Computed values

1. CsPrBr4 (P4/nbm): r2SCAN+rVV10 (remark: 4f moments left out) net spin moment 0.00 μB/atom
2. La<sub>3</sub>AsS<sub>2</sub> (I4/mmm): r2SCAN net spin moment 0.00 μB/atom
3. TiGe53 (F-43m): r2SCANh net spin moment 0.00 μB/atom
4. SnO(SO4) (P-1): HSE06 net spin moment 0.00 μB/atom
5. LiMg4RhF12 (I41md): r2SCAN net spin moment 0.00 μB/atom
6. Nb<sub>7</sub>S<sub>12</sub>F (R3): r2SCAN+rVV10 net spin moment 0.00 μB/atom
7. KAuTe (P63/mmc): r2SCAN net spin moment 0.00 μB/atom
8. LaCoO3 (R-3c): r2SCAN net spin moment 0.00 μB/atom; vs lab value: LaCoO3 (perovskite, pseudocubic): saturation moment per atom = 0.7 μB (10 K, per Co, at 25 kOe in plane; epitaxial film, tensile-strained on SrTiO3/Si(100), SQUID magnetometry)
9. Mn<sub>6</sub>Sn<sub>2</sub>C<sub>3</sub> (P4<sub>2</sub>/m): r2SCAN net spin moment 1.38 μB/atom
10. ZrNbN<sub>2</sub> (P4/nmm): r2SCAN net spin moment 0.00 μB/atom
11. 6H-BaRuO3 (P63/mmc): r2SCAN net spin moment 0.40 μB/atom; vs lab value: BaRuO3 (3C cubic perovskite, Pm-3m): saturation moment per atom = 0.16 μB
12. Rb<sub>5</sub>CuPu<sub>6</sub>Cl<sub>36</sub> (P3): r2SCAN+U (remark: the magnetic order is undecided) net spin moment 0.00 μB/atom
13. Li<sub>3</sub>Ag<sub>4</sub>Cd<sub>6</sub>In<sub>7</sub>S<sub>20</sub> (I-4): r2SCAN net spin moment 0.00 μB/atom
14. WNiPt (Imm2): r2SCAN net spin moment 0.00 μB/atom
15. MoCrAl<sub>3</sub>Si (Pc): r2SCAN net spin moment 0.00 μB/atom
16. TlSn<sub>2</sub>Sb (I-42d): r2SCAN net spin moment 0.00 μB/atom
17. ZnBe<sub>2</sub>O<sub>3</sub> (Fdd2): HSE06 net spin moment 0.00 μB/atom
18. Sr<sub>9</sub>C<sub>28</sub>O<sub>6</sub> (P312): r2SCAN+rVV10 net spin moment 0.00 μB/atom
19. La2Sn3Bi5 (Cmmm): r2SCAN net spin moment 0.00 μB/atom
20. KSr<sub>15</sub>MgAl<sub>7</sub>Nb<sub>8</sub>O<sub>46</sub>(O<sub>2</sub>) (Cm): r2SCAN net spin moment 0.00 μB/atom
21. AlTaMoO<sub>6</sub> (Cmmm): r2SCAN+rVV10 net spin moment 0.00 μB/atom
22. Fe<sub>2</sub>OsAl<sub>2</sub> (I4/mmm): r2SCAN net spin moment 0.00 μB/atom
23. CsBaBi<sub>2</sub>Ta<sub>3</sub>O<sub>12</sub> (R-3m): r2SCAN net spin moment 0.00 μB/atom
24. Ca<sub>3</sub>ScAlSiS<sub>8</sub> (P2<sub>1</sub>/m): r2SCAN net spin moment 0.00 μB/atom